compound, symmetry, system, theory, remark, result, measured
1T-platinum diselenide, P-3m1, +2.25% shear strain between [11-20] and [0001], r2SCAN+D3(BJ), -, lowest zone-centre optic mode frequency (negative when imaginary) 176.3 cm⁻¹, -
GaInCu2, P4/mmm, -, optPBE-vdW, without LO-TO splitting, highest optical phonon frequency at Γ 151 cm⁻¹, -
GaMn2AgTe4, I-42m, on the lattice of AgMn2InTe4, HISS, -, magnetic moment 0.0 μB per atom, -
AgPdSrBa, Amm2, -, hybrid DFT (HSE06), -, lowest zone-centre optic mode frequency (negative when imaginary) 59.31 cm⁻¹, -
Ga2Zn2CaN4, Cm, -, LMBJ, -, m_e* 0.26 m_e, -
ZnVSrF6, P312, -, DFT (r2SCAN), without LO-TO splitting, highest optical phonon frequency at Γ 443 cm⁻¹, -
InAu2Al, P4/mmm, -, hybrid DFT (HSE06), -, calculated bandgap energy 0.0 eV, -
TlAl2Ir3Mn3Ta3, Imm2, -, r2SCAN+rVV10, -, formation energy -0.4 eV/atom, -
Ga5N3As2, R3m, at 7.5 GPa, DFT (r2SCAN), -, unit-cell edge length a 3.424 angstrom; length of lattice vector c 43.09 angstrom; density ρ 6.154 g/cm^3; avg. NN distance r_NN 2.041 angstrom; minimum distance from Ga to its nearest neighbors 1.907 angstrom; longest Ga bond length in the first coordination shell 2.331 angstrom, -
HfTi2C, P63/mmc, -, DFT (r2SCAN), -, phonon resistivity ρ_ph perpendicular to c at T = 300 K 33.55 μΩ cm; c-axis resistivity due to electron-phonon scattering at 300 K 75.45 μΩ cm; λ_e-ph 0.444; electron mean free path λ (300 K) 4.926 nm, -
Al2GaInO6, R3m, -, AM05, doubtful, orientationally averaged effective hole mass (harmonic average) 1.687 m_e, -
CsSnBr3, R-3c, -, hybrid DFT (HSE06), -, unit-cell edge length a 8.307 angstrom; length of lattice vector c 20.02 angstrom; density ρ 4.093 g/cm^3; avg. NN distance r_NN 3.111 angstrom; average nearest-neighbor distance around Cs (CN = 9) 4.008 angstrom, -
InAlSe2, C2/c, -, SG4, -, formation energy -0.6 eV/atom, -
TiSi4TaC6, P3m1, +1.2% biaxial strain in the (10-10) plane, DFT (r2SCAN), -, length of lattice vector c 16.07 angstrom; density ρ 4.909 g/cm^3; avg. NN distance r_NN 1.928 angstrom; minimum distance from C to its nearest neighbors 1.878 angstrom; longest C bond length in the first coordination shell 2.169 angstrom; strain perpendicular to the (10-10) plane -0.582 %, -
BaTiN2, I-42d, at 10 GPa, hybrid DFT (HSE06), -, calculated minimum vertical band gap 2.849 eV, -
Zn2AgLa, Fm-3m, -, hybrid DFT (HSE06), doubtful: it includes the strain energy of another functional's geometry, formation energy -0.3 eV/atom, -
ZrHfSe2Te2, P3m1, -, LDA (VWN), -, "near-Fermi-level density of states (DOS, window half-width ≈ 0.2 eV) 0.213 states/eV per atom", -
delafossite copper gallium oxide, R-3m, +0.5% biaxial strain in the (10-10) plane, DFT (r2SCAN), -, atomic volume 11 Å3/atom, unstrained CuGaO2 (R-3m): volume 11.32 Å³/atom (diffraction)
AuBa2Sb, P4/mmm, -, DFT-PBEsol, -, density ρ 7.377 g/cm^3; avg. NN distance r_NN 3.514 angstrom; unit-cell edge length a 5.685 angstrom; length of lattice vector c 4.132 angstrom; avg. NN distance at the Ba site (8 neighbors) 3.514 angstrom, -
CdZnTe2, Pmm2, -2% biaxial strain in the (001) plane, bond-order (force field), -, energy relative to the unstrained structure 3.548 meV per atom; avg. in-plane stress (+ = tension) -0.954 GPa, -
AuWSe4, P2/m, on the lattice of CrAuSe4, DFT (r2SCAN), -, "near-Fermi-level density of states (DOS, window half-width ≈ 0.4 eV) 0.424 states/eV per atom; highest Γ-point phonon frequency of the simulation cell 226.2 cm⁻¹", -
In2B4As3Sb3, P3m1, -, DFT (r2SCAN), -, atomic volume 21 Å3/atom, -
4H-tin(IV) sulfide, -, at 1.5 GPa, r2SCAN+D3(BJ), -, dilatation ΔV/V -4.447 %, -
Sn4SiS4Se6, P3m1, -, rVV10, -, calculated minimum vertical band gap 0.331 eV, -